DFT results

Compound	Space group	Case	observed	Theory	Mean atomic volume [A^3/atom]
TiTaNb5Ru7	Amm2	+1% uniaxial strain along [100]	-	DFT (PBE)	15.9
ordered Mg<sub>0.25</sub>Zn<sub>0.75</sub>O	P3m1, #156	-3.6% equibiaxial strain in (0001)	-	PET-OMat-S+D3(BJ) (machine-learned potential)	11.6
LuAgSe<sub>2</sub> (lutetium silver selenide)	P2<sub>1</sub>2<sub>1</sub>2<sub>1</sub>, #19	-	-	PET-OMat-S (machine-learned potential)	24.2
LiAg<sub>2</sub>Sb (lithium silver antimonide)	Fm-3m, #225	-	-	PET-MAD-S 1.6 (machine-learned potential)	18.9
pyrochlore calcium pyrotantalate	-	-	volume = 12.67 Å³/atom (diffraction)	DFT (PBEsol)	12.8
TiZr<sub>2</sub>O<sub>6</sub> (titanium zirconium oxide)	Immm, #71	-	-	DFT-LDA	10.1
SnS2	I-42d	-	-	PBE+D3(BJ)	26.5
ordered Ga<sub>0.75</sub>Al<sub>0.25</sub>N	P-43m, #215	-	-	GFN1-xTB (tight binding)	12.8